First-principles data

Experimentally, unstrained Ta2Ni (I4/mcm) has a volume of 15.55 Å³/atom (diffraction). Within BEEF-vdW, CuAl2-type Ta2Ni (+3% biaxial strain in the (001) plane) is found to have a volume of 16.4 Å³/atom.

C5Ge4Si3 (P3m1) was studied in PET-OMat-S (machine-learned potential), where its volume equals 13.0 Å³/atom.

Within SevenNet-0 (machine-learned potential), LuInOS (Cmme) is found to have a volume of 18.4 Å³/atom.

When GaAs (F-43m) is measured, the volume is 22.59 Å³/atom (diffraction). Within DFT-PBEsol, wurtzite gallium arsenide (P63mc) is found to have a volume of 22.7 Å³/atom.

BaMgGa2Al (I-4m2) was studied in DFT (LDA), where its volume equals 22.6 Å³/atom.

Ti2RuMoN2 (Imm2) was studied in DFT-PBEsol, where its volume equals 11.4 Å³/atom.

Cu2In (Fd-3m) was studied in r2SCAN+SOC, where its volume equals 14.6 Å³/atom.

Within PET-OMAD-S (machine-learned potential), CaZnGe2 (R-3m) is found to have a volume of 20.8 Å³/atom.

Within DFT-r2SCAN, Y3Ni2CuAl3 (P-62m) is found to have a volume of 18.3 Å³/atom.

Within DFT-r2SCAN, In3GaBNP4 (Cm) is found to have a volume of 19.2 Å³/atom.

Experimentally, CdSe (P63mc) has a volume of 28.05 Å³/atom (diffraction). cadmium selenide (CdSe) (P3121) was studied in SOGGA, where its volume equals 23.7 Å³/atom.

Ca4GeTe5 (I4) was studied in PET-OMAD-S (machine-learned potential), where its volume equals 30.4 Å³/atom.

Within HSE06+D3, ScHBrI (P63mc) is found to have a volume of 21.9 Å³/atom.

In the lab, Si (Fd-3m) shows a volume of 20.02 Å³/atom (298 K, diffraction). silicon (Si) (P21/m) was studied in GFN1-xTB (tight binding), where its volume equals 22.7 Å³/atom.

Within DFT-PBEsol, TiNbVBi (I4/mmm) (-0.5% biaxial strain in the (100) plane) is found to have a volume of 17.6 Å³/atom.

CsLi2BiBr6 (R-3) was studied in DFT-PBEsol, where its volume equals 35.8 Å³/atom.